Simulation summary

compound & symmetry & case & functional & result & expt. \\
\hline
AgInTe₄Zn₂ & I4̄2m, No. 121 & - & DFT-r2SCAN & modulus of elasticity in shear 19 GPa; elastic modulus 49 GPa & - \\
chalcopyrite CuGaS₂ & - & - & an optimally tuned hybrid (PBE-based) & tuned percentage of short-range HF exchange 24.9 %; spread of the Wannier function used for tuning 3.65 Å² & - \\
BiSb₃Se₆ & P2₁/m, No. 11 & - & strained cells' levels (r2SCAN, without spin-orbit coupling) & deformation potential Ξ of the conduction band 2.7 eV & - \\
PdSe₄Ti₂ & C2/m, No. 12 & gap: HSE06 & r2SCAN+rVV10, with independent particles & absorber thickness for OD = 3 at λ = 193 nm 67 nm; optical constant n of the film at a wavelength of 193 nm 1.57; k_film(193 nm) 1.62 & - \\
Ge₄Nb₅ & Pnma, No. 62 & (011) facet & DFT-PBEsol & electron work function 4.5 eV & - \\
double perovskite Ba₂InO₆Sb & - & - & r2SCAN+rVV10 & V/N 14 Å3/atom & - \\
Zn4BeS5 & I-4m2 & - & DFT-HSE06 & net spin moment 0.0 μB/atom & - \\
Sc₂SnTe₄ & Pnma, No. 62 & - & TASK & excess of the minimum direct energy gap over Eg (DFT, TASK functional) 0.21 eV & - \\
AlSr₂Zn & R3m, No. 160 & - & r2SCAN+rVV10 & V/N 35 Å3/atom & - \\
Cu₃Y & Cmcm, No. 63 & - & DFT-r2SCAN & net spin moment 0.0 μB/atom & - \\
HfV3O9 & Cc & - & r2SCAN+U & formation energy from the elements -2.7 eV atom⁻¹ & - \\
CrKO₈S₂ & C2/m, No. 12 & - & r2SCAN+U & net spin moment 0.0 μB/atom & CrKO8S2 (P-3): saturation moment per atom = 0.25 μB (powder, 1.8 K, magnetisation against field) \\
O₈SiTi₃ & P4̄3m, No. 215 & - & DFT-HSE06 & calculated minimum direct band gap 3.86 eV & - \\
Hg₃MgS₄ & P4̄3m, No. 215 & (100) facet & DFT-r2SCAN & E_surf 0.2 J/m2 & - \\
Cu2CdSnTeSe3 & Cm & - & DFT-r2SCAN & formation energy from the elements -0.4 eV atom⁻¹ & - \\
CaBi2O6 & P-31m & - & r2SCAN+rVV10 & crystal density 7.05 g/cm^3; formation energy ΔEcp relative to the most competing phases 35 meV per atom; cohesive energy 4.25 eV atom⁻¹ & - \\